PET-OMat-S (machine-learned potential) predicts that Ni₇Mg [Fm3̄m] (+0.5% (001) biaxial strain) has an E_strain of 0.337 meV atom⁻¹ and an average of the two in-plane principal stresses (tension taken as positive) of 0.940 GPa.
r2SCAN+rVV10 gives Ba4Pt [Pm-3m] (-0.75% biaxial strain in the (001) plane) an atomic volume of 50.0 Å^3/atom.
MACE-MPA-0 (machine-learned potential) predicts that HfAlGa2 [P4/mmm] has a G_Hill of 46.98 GPa, a Young's modulus E in the Hill approximation of 123.4 GPa, a second-order elastic constant C11 of 159.3 GPa, a second-order elastic constant C12 of 78.15 GPa, a second-order elastic constant C13 of 87.21 GPa and a second-order elastic constant C33 of 170.5 GPa.
TASK predicts that SiH3F [P21/c] (+2.25% shear strain between [001] and [010]) (remark: doubtful) has a hole eff. mass (directional harmonic avg.) of 3.067 m0.
SevenNet-l3i5 (machine-learned potential) predicts that ordered NbSe₀.₅S₀.₅ [Cm] has a shear sound speed (polycrystalline) of 2.428 km s⁻¹ and a θD^el of 314.6 K.
MACE-MPA-0 (machine-learned potential) gives Zr₂Pd₇ [C2/m] (remark: without LO-TO splitting) a highest optical phonon frequency at Γ of 317 cm⁻¹.
DFT (LDA) predicts that Co₃InSn₂ [P4mm] has a DOS near EF (about ±0.2 eV) of 0.966 states/eV per atom, a spin polarisation of the electronic states near the Fermi level of -44.50 % and a largest local magnetic moment (spin contribution) of 1.504 μB.
PET-OMat-S (machine-learned potential) gives Zr₃SnSi [Cmmm] an atomic volume of 20.9 Å^3/atom.
Experiment gives Ba2MnS3 (Pnma) a volume of 27.35 Å³/atom (25 K, diffraction). r2SCAN+rVV10 gives Ba₂MnS₃ [Pnma] (remark: not the ground state) an atomic volume of 27.1 Å^3/atom.
DFT (LDA) predicts that Sr2SeI2 [P-3m1] has a me* of 0.55 m0.
r2SCAN+D3(BJ) predicts that ordered AlP₀.₈₇₅As₀.₁₂₅ [Fmm2] has a me* of 0.32 m0.
BEEF-vdW predicts that VCo₂ [Immm] (lattice fixed to that of VPt₂) (remark: doubtful) has a calculated band gap of 0.00 eV.
vdW-DF-cx gives Ti₃Mo₄ [I4/mmm] a DOS near EF (about ±0.2 eV) of 1.081 states/eV per atom.
DFT-PBEsol gives UFeAs₂ [P4/nmm] (uniaxial strain ε = +2% along [100]) (remark: doubtful) a largest local magnetic moment (spin contribution) of 0.417 μB.
DFT-HSE06 gives Pb₃Si₃N₈ [P6̄] (-1.6% (0001) biaxial strain) a calculated lowest direct bandgap of 1.470 eV, an E_strain of 6.029 meV atom⁻¹ and an average of the two in-plane principal stresses (tension taken as positive) of -4.264 GPa.
DFT-HSE06 gives CaLaGdCu₆ [P6/mmm] a DOS near EF (about ±0.4 eV) of 0.478 states/eV per atom, a spin polarisation of the electronic states near the Fermi level of 7.05 % and a largest local magnetic moment (spin contribution) of 7.265 μB.
DFT-r2SCAN gives TiRuCu [I4mm] a ρ of 8.520 g/cc, a ⟨dNN⟩ of 2.596 Å, a unit cell dimension a of 3.126 Å, a c of 8.478 Å and an average distance from the Ti site to its 10 nearest neighbors of 2.658 Å.
DFT-PBEsol predicts that Ba₂La₂O₅ [P2₁/c] (+0.75% (001) biaxial strain) has an E_strain of 0.702 meV atom⁻¹ and an average of the two in-plane principal stresses (tension taken as positive) of 0.975 GPa.
DFT-r2SCAN gives Zr₂P₂Te [Immm] a DOS near EF (about ±0.2 eV) of 0.081 states/eV per atom.
r2SCAN+D3(BJ) gives Zr2PtS6 [P-31m] (+2% biaxial strain in the (0001) plane) an energy at which optical absorption first reaches 10 per micrometre of 1.780 eV, a reflectance (589 nm) of 41.14 %, a refractive index n (λ = 589 nm) of 3.920, an Im(ñ) at 589 nm of 1.560, a refractive index n (λ = 193 nm) of 1.742 and an Im(ñ) at 193 nm of 1.631.
PET-MAD-S 1.6 (machine-learned potential) predicts that Cs₃RhClF₅ [Cm] has a ΔEf of -2.46 eV per atom.
DFT-PBEsol predicts that Zr₂NiBiP [P6₃/mmc] has a ΔEf of -0.86 eV per atom.
v2-sregTM gives FeIrCuZn [F4̄3m] a calculated band gap of 0.00 eV.
OFR2 predicts that Ti₃Al₇ [C2/m] (-3.6% (001) biaxial strain) has a DOS near EF (about ±0.2 eV) of 0.457 states/eV per atom.